Calculated properties

compound & symmetry & lab value & theory & result \\
\hline
Cs2O & P-62m, no. 189 & Cs2O (R-3m): band gap 2.0 eV & PBE & calculated VBM–CBM gap 1.07 eV \\
BaTcTeO6 & P2/c, no. 13 & - & r2SCAN & calculated VBM–CBM gap 0.61 eV \\
Ba3Nb2O8 & R-3, no. 148 & Ba3Nb2O8 (R-3m): volume 17.29 Å³/atom (diffraction) & r²SCAN+rVV10 & volume 17.1 Å^3/atom \\
BeSiO3 & Cc, no. 9 & - & DD-r²SCANH & excess of the smallest direct bandgap over the fundamental bandgap at the DD-r2SCANH level 0.04 eV \\
LaLu2Pt2 & P3m1 & - & PBEsol & ρ_calc 12.08 g cm⁻³; Fermi-level density of states 0.43 per eV per atom \\
CdAsO2Cl & P1, no. 1 & - & HSE06+D3 & formation energy from the elements -1.23 eV/atom \\
CsGdSiO4 & I-4, no. 82 & - & r2SCAN & ρ_calc 4.02 g cm⁻³; cohesive energy 5.99 eV/atom \\
rock-salt SnTe & Fm-3m & band gap 0.18 eV (rock salt) & r2SCAN & calculated VBM–CBM gap 0.13 eV \\
SrZn2As2 & P-3m1 & - & r²SCAN+rVV10 & ρ_calc 5.54 g cm⁻³; signed distance to the hull of all other phases (positive above) -91 meV per atom; cohesive energy 3.10 eV/atom \\
Ni3Pt3Ge2Si & P-62m & - & r2SCAN & volume 13.2 Å^3/atom \\
Ti2Ta4Ni3 & I4/mcm, no. 140 & - & r2SCAN & elastic shear modulus 53 GPa; Young's modulus E 146 GPa \\
NaLi2GaP2 & Pmc21, no. 26 & - & HSE06 & calculated VBM–CBM gap 1.45 eV \\